First-principles data

compound; space group; system; method; remark; result; measured
TlBiS2; R-3m; -3.6% uniaxial strain along [11-20]; DFT-PBEsol; -; frequency of the lowest Γ-point optical mode (negative values denote imaginary frequencies) 42.81 cm-1; -
Hf2ZrTiO8; Amm2; -; DFT-PBEsol; -; calculated minimum vertical band gap 2.841 eV; -
ordered W0.375Mo0.625N; P3m1; -; DFT-PBE; doubtful: the average over energy may be far from the value at the Fermi level itself, and can even change the other way; mean density of states in a window of roughly ±0.4 eV centred on EF 0.400 states/eV per atom; -
ordered Cd0.5Zn0.5S0.5Se0.5; Pmm2; +1.6% biaxial strain in the (001) plane; DFT (LDA); -; directional harmonic mean hole mass ⟨1/mh*⟩⁻¹ 0.183 m_0; -
Au3Ag; Pm-3m; on the lattice of Au3Zn; DFT (LDA); -; "isotropic shear modulus μ (Hill approximation) 43.55 GPa; Hill-averaged Young's modulus 122.5 GPa; single-crystal elastic constant C11 241.8 GPa; single-crystal elastic constant C12 204.2 GPa; single-crystal elastic constant C44 75.61 GPa; Poisson's ratio νH in the Hill approximation 0.406"; -
rock-salt KBr; Fm-3m; -; GW (G0W0 from PBE); -; calculated minimum vertical band gap 7.177 eV; band gap 7.4 eV
zinc-blende ZnSe; -; -; GW (G0W0 from PBEsol); -; calculated energy band gap 2.3 eV; band gap 2.67 eV (300 K, direct)
alpha′-CoFe; -; -3.6% biaxial strain in the (001) plane; PET-OMat-S (machine-learned potential); -; frequency of the lowest Γ-point optical mode (negative values denote imaginary frequencies) 241.7 cm-1; -
SnGe2SiO8; Pmmm; -; MACE-MPA-0 (machine-learned potential); -; atomic volume 10 Å³/atom; -
ordered Co2Sb0.75As0.25; P4mm; no spin; DFT (LDA); doubtful; mean density of states in a window of roughly ±0.4 eV centred on EF 1.496 states/eV per atom; -
VMoS2Se2; P3m1; -0.75% biaxial strain in the (0001) plane; PBE+D3(BJ); doubtful: the average over energy may be far from the value at the Fermi level itself, and can even change the other way; mean density of states in a window of roughly ±0.2 eV centred on EF 0.287 states/eV per atom; -
SiTi; I-4m2; -; DFT (LDA); -; "mean density of states in a window of roughly ±0.2 eV centred on EF 0.405 states/eV per atom; avg. Fermi velocity vF 3.942 10⁵ m/s"; -
ordered NiSi0.75Ge0.25; Pm; +1% uniaxial strain along [100]; DFT-PBEsol; doubtful: the k-mesh, or the interpolation on it, may be too coarse; mean density of states in a window of roughly ±0.2 eV centred on EF 0.253 states/eV per atom; -
NbWS2Te2; P3m1; -0.5% uniaxial strain along [1-100]; PBE+D3(BJ); -; "mean density of states in a window of roughly ±0.2 eV centred on EF 0.645 states/eV per atom; energy relative to the unstrained structure 0.244 meV atom⁻¹; uniaxial stress (tension positive) -0.718 GPa"; -
ordered GaP0.5As0.25Sb0.25; Cm; -; GFN1-xTB (tight binding); -; compression modulus 62 GPa; -
ScNbGe2; Amm2; -; PET-OMat-S (machine-learned potential); without LO-TO splitting; highest optical phonon frequency at Γ 274 cm-1; -